Calculated properties

r2SCAN gives N_O (site 3 of 5) in NbVO₅ (Cc) (3.33% N substitution) a net spin magnetic moment per cell of 1 Bohr magnetons and a maximum spin magnetic moment on a single atom of 0.564 Bohr magnetons.

PBE gives V_Ti⁰ (site 1 of 2) in Ti₃CN₂ (C2/m) (30-atom simulation cell, with respect to the elemental phases) (remark: doubtful: it includes the strain energy of another functional's geometry) a ΔEf of 4.60 eV.

SevenNet-0 (machine-learned potential) predicts that MgZnO₂ (P4̄m2) has a volume per atom of 12.4 Å^3/atom.

PBEsol gives Si_P in AlGaNP (R3m) (1 in every 7 substituted) a substitutional energy of 2.24 eV.

PBEsol predicts that the (11-20) surface of InGaAlAs3 (P3m1) (8.1 Å film) has an EA of 4.08 eV.

PBE predicts that TiMoN₂ (P6₃/mmc) has an average DOS within approximately ±0.4 eV of the Fermi level of 0.525 states/eV per atom.

Experiment gives LiI (Fm-3m) a volume of 27.00 Å³/atom (diffraction). MACE-MPA-0 (machine-learned potential) predicts that cubic LiI has a volume per atom of 27.7 Å^3/atom.

PBE predicts that Pd substituting for Ag in Lu2IrAgBi2 (R3m) (1 in 4) has an average DOS within approximately ±0.4 eV of the Fermi level of 0.174 states/eV per atom.